Computed values

tetragonal CaRbAs [P4/nmm] by DFT (r2SCAN) -> computed smallest valence-to-conduction band separation at the same k-point 2.02 eV
monoclinic NbTe4Br [C2/c] by hybrid DFT (HSE06) -> computed smallest valence-to-conduction band separation at the same k-point 0.87 eV
rhombohedral Bi3TeBr7 [R3m] by HSE06+D3 -> computed smallest valence-to-conduction band separation at the same k-point 2.77 eV, crystal density 5.83 g/cc, ΔE vs. competing phases 19 meV atom⁻¹
cubic HfFr2Cl6 [Fm-3m] by DFT (r2SCAN) -> computed smallest valence-to-conduction band separation at the same k-point 4.71 eV
Lu(TeO3)F [P21/m] by hybrid DFT (HSE06) -> computed smallest valence-to-conduction band separation at the same k-point 4.58 eV
La2FePdO6 [C2/m] by hybrid DFT (HSE06) -> computed smallest valence-to-conduction band separation at the same k-point 1.88 eV
orthorhombic Ga12Rb2Se13 [Amm2] by hybrid DFT (HSE06) -> computed smallest valence-to-conduction band separation at the same k-point 0.82 eV
CoP3 skutterudite by hybrid DFT (HSE06) -> computed smallest valence-to-conduction band separation at the same k-point 0.58 eV
monoclinic NbLi3O4 [C2/m] by hybrid DFT (HSE06) -> computed smallest valence-to-conduction band separation at the same k-point 6.00 eV
triclinic LiNaSO4 [P1] by hybrid DFT (HSE06) -> computed smallest valence-to-conduction band separation at the same k-point 7.60 eV
monoclinic Sm2Ge2O7 [P21/c] by DFT (r2SCAN) (remark: 4f levels left out) -> computed smallest valence-to-conduction band separation at the same k-point 4.43 eV
In2Te5(I) [Cc] by hybrid DFT (HSE06) -> computed smallest valence-to-conduction band separation at the same k-point 1.65 eV
La6TeO12 [R-3] by DFT (r2SCAN) -> computed smallest valence-to-conduction band separation at the same k-point 3.72 eV
monoclinic WSb2O6 [P21] by hybrid DFT (HSE06) -> computed smallest valence-to-conduction band separation at the same k-point 2.73 eV [observed: WSb2O6 (P-1): band gap = 2.38 eV (nanostructure, UV-vis absorption edge of a suspension)]
ilmenite CdSnO3 [R-3] by hybrid DFT (HSE06) -> computed smallest valence-to-conduction band separation at the same k-point 2.92 eV [observed: band gap = 3.07 eV (ilmenite)]
HgWO4 [C2/c] by hybrid DFT (HSE06) -> computed smallest valence-to-conduction band separation at the same k-point 4.01 eV
orthorhombic Au2BaO4 [Cmmm] by hybrid DFT (HSE06) -> computed smallest valence-to-conduction band separation at the same k-point 3.38 eV
sulvanite NbCu3S4 by DFT (r2SCAN) -> computed smallest valence-to-conduction band separation at the same k-point 2.26 eV
monoclinic CsC2O2 [C2/m] by DFT (r2SCAN) -> computed smallest valence-to-conduction band separation at the same k-point 3.16 eV
rhombohedral Ca2AsI [R-3m] by hybrid DFT (HSE06) -> computed smallest valence-to-conduction band separation at the same k-point 2.56 eV
monoclinic Au2CuK3As2 [C2/m] by hybrid DFT (HSE06) -> computed smallest valence-to-conduction band separation at the same k-point 1.41 eV
In2SeS [R3m] by hybrid DFT (HSE06) -> computed smallest valence-to-conduction band separation at the same k-point 1.27 eV
cubic SnPtS [P213] by r²SCAN+rVV10 -> computed smallest valence-to-conduction band separation at the same k-point 1.19 eV
RbCdF3 [Cmmm] by DFT (r2SCAN) -> computed smallest valence-to-conduction band separation at the same k-point 4.46 eV